Calculated properties

With PBEsol, we obtain for NbZr5N6 (P4/mmm) an energy of formation of -1.8 eV/atom.

Calculations on Ca3AsBr3 (Pm-3m) with DD-r2SCANH yield a calculated band gap of 3.1 eV.

Calculations on antiperovskite Ni3InN with PBEsol (remark: without LO-TO splitting) yield a top optical phonon of 533 cm-1.

Calculations on CuPS3 (P42/mnm) (+1.2% uniaxial strain along [001]) with r2SCAN+D4 (remark: without LO-TO splitting) yield a top optical phonon of 571 cm-1.

With r2SCAN+SOC, we obtain for Zr2Ag3Ge (Pmm2) a volume of 18 Å³/atom.

With PBEsol, we obtain for Ni5Al (Cmmm) (-1.5% uniaxial strain along [001]) a net moment of 0.2 μB/atom.

With BLYP, we obtain for Li6YLuAs4 (C2/m) a volume of 18 Å³/atom.

With PBEsol, we obtain for V3Mo5 (P4/mmm) a bulk modulus of 254 GPa.

Calculations on calcium disulphide (CaS2) (C2/c) with SOGGA11-X yield a calculated band gap of 4.4 eV.

Experiment gives BeO (P63mc) a volume of 6.90 Å³/atom (diffraction). Calculations on BeO (Fm-3m) with LDA yield a volume of 6 Å³/atom.

Calculations on MgZn2Te3 (P-4m2) with evGW0@PBEsol yield a calculated band gap of 2.6 eV.

With PBEsol, we obtain for TiSiC2 (P-4m2) (-1% uniaxial strain along [001]) a lowest optical phonon at the zone centre (negative if imaginary) of 141.3 cm⁻¹.